Task: estimate the DD-RSH-CAM result for Mg substituting for Ca (MgCa) in α-calcium fluoride (1 out of 16).
Answer: calculated widest gap in the density of states around E<sub>F</sub> 13.43 eV and calculated E<sub>gap</sub> (HOMO-LUMO) 13.43 eV
When undoped CaF2 (Fm-3m) is measured, the band gap is 12.0 eV.

Task: estimate the HISS result for the (10-10) surface of CaAg2Ga (R-3m) (6.5 Å film).
Answer: work function 3.36 eV

Task: estimate the optPBE-vdW result for Sb substituting for Ge (SbGe) in AgCuHgGeTe<sub>4</sub> (I-4, no. 82) (1 out of 4).
Answer: ΔE<sub>sub</sub> 0.53 eV

Q: What does DFT-r2SCAN give for WPt<sub>2</sub>Ge<sub>3</sub> (Pmc2<sub>1</sub>, no. 26)?
A: The mean atomic volume is 15.9 Å^3/atom.